Simulation summary

Crystal; Space group; Functional; Remark; Result; experiment
Cu3PSe4; Pmn21; DFT-r2SCAN; -; "gap slope with pressure 46.6 meV/GPa; computed gap slope with log volume -3.33 eV; computed least direct gap slope with log volume -3.33 eV; hydrostatic bulk modulus 71.5 GPa"; -
barium lutetium selenide BaLu2Se4; Pnma, no. 62; r2SCAN+rVV10; -; "gap slope with pressure -51.9 meV/GPa; computed gap slope with log volume 3.13 eV; computed least direct gap slope with log volume 3.13 eV; hydrostatic bulk modulus 60.3 GPa"; -
scandium aluminum oxide Sc3AlO6; R-3, no. 148; DFT-r2SCAN; -; "gap slope with pressure 15.1 meV/GPa; computed gap slope with log volume -2.93 eV; computed least direct gap slope with log volume -3.13 eV; hydrostatic bulk modulus 193 GPa"; -
barium calcium indium oxide BaCa2In6O12; P-6, no. 174; DFT-r2SCAN; -; "gap slope with pressure 37.8 meV/GPa; computed gap slope with log volume -5.65 eV; computed least direct gap slope with log volume -5.47 eV; hydrostatic bulk modulus 149 GPa"; -
K2FeO4; Pnma; r2SCAN+U; -; "gap slope with pressure -8.4 meV/GPa; computed gap slope with log volume 0.26 eV; computed least direct gap slope with log volume 0.31 eV; log moment slope with log volume 0.07; hydrostatic bulk modulus 31.3 GPa"; -
Sc2Se3; P-31c; DFT-r2SCAN; -; "gap slope with pressure -38.3 meV/GPa; computed gap slope with log volume 2.07 eV; computed least direct gap slope with log volume 2.19 eV; hydrostatic bulk modulus 54.2 GPa"; -
Zr2Se3S; Pmn21; r2SCAN+rVV10; -; "gap slope with pressure -59.1 meV/GPa; computed gap slope with log volume 1.61 eV; computed least direct gap slope with log volume 1.69 eV; hydrostatic bulk modulus 27.3 GPa"; -
magnesium tantalum nitride Mg2TaN3; C2/c, no. 15; DFT-r2SCAN; -; "gap slope with pressure -6.0 meV/GPa; computed gap slope with log volume 0.95 eV; computed least direct gap slope with log volume 0.21 eV; hydrostatic bulk modulus 157 GPa"; -
LiInGeO4; Pnma, no. 62; DFT-r2SCAN; -; "gap slope with pressure 41.6 meV/GPa; computed gap slope with log volume -4.31 eV; computed least direct gap slope with log volume -4.31 eV; hydrostatic bulk modulus 104 GPa"; -
cobalt scandium oxide CoSc2O4; Fd-3m, no. 227; r2SCAN+U; -; "gap slope with pressure -8.5 meV/GPa; computed gap slope with log volume 1.41 eV; computed least direct gap slope with log volume 1.38 eV; log moment slope with log volume 0.04; hydrostatic bulk modulus 165 GPa"; -
C11H16O3; C222_1, no. 20; r2SCAN+rVV10; -; "gap slope with pressure -116 meV/GPa; computed gap slope with log volume 1.64 eV; computed least direct gap slope with log volume 1.69 eV; hydrostatic bulk modulus 14.1 GPa"; -
intermetallic Zr3Pd3Bi4; I-43d, no. 220; DFT-r2SCAN; -; "gap slope with pressure 0.6 meV/GPa; computed gap slope with log volume -0.06 eV; computed least direct gap slope with log volume -0.64 eV; hydrostatic bulk modulus 110 GPa"; -
magnesium vanadium oxide Mg4V2O9; P-3c1, no. 165; DFT-r2SCAN; -; "gap slope with pressure 9.4 meV/GPa; computed gap slope with log volume -1.59 eV; computed least direct gap slope with log volume -1.97 eV; hydrostatic bulk modulus 169 GPa"; -
strontium silver scandium selenide SrAgScSe3; C2/m, no. 12; DFT-r2SCAN; -; "gap slope with pressure -33.6 meV/GPa; computed gap slope with log volume 1.94 eV; computed least direct gap slope with log volume 1.76 eV; hydrostatic bulk modulus 57.7 GPa"; -
strontium cadmium iridium oxide Sr3CdIrO6; R-3c, no. 167; DFT-r2SCAN; -; "gap slope with pressure -7.4 meV/GPa; computed gap slope with log volume 0.84 eV; computed least direct gap slope with log volume 0.76 eV; log moment slope with log volume 0.08; hydrostatic bulk modulus 115 GPa"; -
BiMn2SnO6; P1; r2SCAN+U; -; "gap slope with pressure -29.3 meV/GPa; computed gap slope with log volume 3.68 eV; computed least direct gap slope with log volume 3.30 eV; log moment slope with log volume 0.15; hydrostatic bulk modulus 126 GPa"; -
Sn2O(CN2); Pccn, no. 56; DFT-r2SCAN; -; "gap slope with pressure -261 meV/GPa; computed gap slope with log volume 5.84 eV; computed least direct gap slope with log volume 4.94 eV; hydrostatic bulk modulus 22.4 GPa"; -
AgAlS2; R3m; DFT-r2SCAN; -; "gap slope with pressure 34.9 meV/GPa; computed gap slope with log volume -2.88 eV; computed least direct gap slope with log volume -2.75 eV; hydrostatic bulk modulus 82.6 GPa"; -
rhombohedral CrCl3; R-3; r2SCAN+U+rVV10; -; "gap slope with pressure -15.8 meV/GPa; computed gap slope with log volume 0.32 eV; computed least direct gap slope with log volume 0.26 eV; log moment slope with log volume 0.07; hydrostatic bulk modulus 20.3 GPa"; -
barium bismuth ruthenium oxide Ba2BiRuO6; Fm-3m, no. 225; DFT-r2SCAN; -; "gap slope with pressure -43.0 meV/GPa; computed gap slope with log volume 5.98 eV; computed least direct gap slope with log volume 5.53 eV; log moment slope with log volume 0.10; hydrostatic bulk modulus 139 GPa"; -
barium fluoride BaF2; P6_3/mmc, no. 194; DFT-r2SCAN; -; "gap slope with pressure -37.3 meV/GPa; computed gap slope with log volume 2.17 eV; computed least direct gap slope with log volume 2.19 eV; hydrostatic bulk modulus 58.2 GPa"; bulk modulus 67 GPa (Ni2In type)
NASICON-type NaSn2(PO4)3; R-3c, no. 167; DFT-r2SCAN; -; "gap slope with pressure 89.0 meV/GPa; computed gap slope with log volume -9.93 eV; computed least direct gap slope with log volume -9.93 eV; hydrostatic bulk modulus 112 GPa"; -
Ba2CaO2F2; I4/mmm, no. 139; DFT-r2SCAN; -; "gap slope with pressure 22.0 meV/GPa; computed gap slope with log volume -1.54 eV; computed least direct gap slope with log volume -1.53 eV; hydrostatic bulk modulus 70.3 GPa"; -
SiSe2; I-42d; r2SCAN+rVV10; -; "gap slope with pressure -95.5 meV/GPa; computed gap slope with log volume 2.52 eV; computed least direct gap slope with log volume 5.59 eV; hydrostatic bulk modulus 26.4 GPa"; -
europium chloride EuCl2; Pnma, no. 62; r2SCAN+rVV10; -; "gap slope with pressure -78.3 meV/GPa; computed gap slope with log volume 3.30 eV; computed least direct gap slope with log volume 3.22 eV; log moment slope with log volume 0.00; hydrostatic bulk modulus 42.1 GPa"; -
CaCuSi4O10; P4/ncc, no. 130; DFT-r2SCAN; -; "gap slope with pressure 8.4 meV/GPa; computed gap slope with log volume -0.88 eV; computed least direct gap slope with log volume -2.87 eV; log moment slope with log volume 0.03; hydrostatic bulk modulus 105 GPa"; -
Ba2InO3Cl; P4/nmm, no. 129; DFT-r2SCAN; -; "gap slope with pressure 59.2 meV/GPa; computed gap slope with log volume -4.12 eV; computed least direct gap slope with log volume -5.44 eV; hydrostatic bulk modulus 69.7 GPa"; -
lead titanium oxide Pb3TiO5; P2_1, no. 4; DFT-r2SCAN; -; "gap slope with pressure -30.4 meV/GPa; computed gap slope with log volume 0.75 eV; computed least direct gap slope with log volume 0.08 eV; hydrostatic bulk modulus 24.7 GPa"; -
TbH2Br; R-3m, no. 166; r2SCAN+rVV10; 4f levels left out; "gap slope with pressure -20.3 meV/GPa; computed gap slope with log volume 0.68 eV; computed least direct gap slope with log volume 0.28 eV; hydrostatic bulk modulus 33.7 GPa"; -
Sb2S3; C2/m; r2SCAN+rVV10; -; "gap slope with pressure -379 meV/GPa; computed gap slope with log volume 2.71 eV; computed least direct gap slope with log volume 2.71 eV; hydrostatic bulk modulus 7.1 GPa"; Sb2S3 (Pnma): pressure slope of the gap -70 meV/GPa, bulk modulus 26.9 GPa (pressure-volume equation of state)
barium iridium oxide Ba11Ir4O24; I4_1/a, no. 88; DFT-r2SCAN; -; "gap slope with pressure -4.4 meV/GPa; computed gap slope with log volume 0.39 eV; computed least direct gap slope with log volume 0.48 eV; log moment slope with log volume 0.18; hydrostatic bulk modulus 89.8 GPa"; -
RbBrF6; R-3m; DFT-r2SCAN; -; "gap slope with pressure -32.3 meV/GPa; computed gap slope with log volume 0.59 eV; computed least direct gap slope with log volume 0.37 eV; hydrostatic bulk modulus 18.3 GPa"; -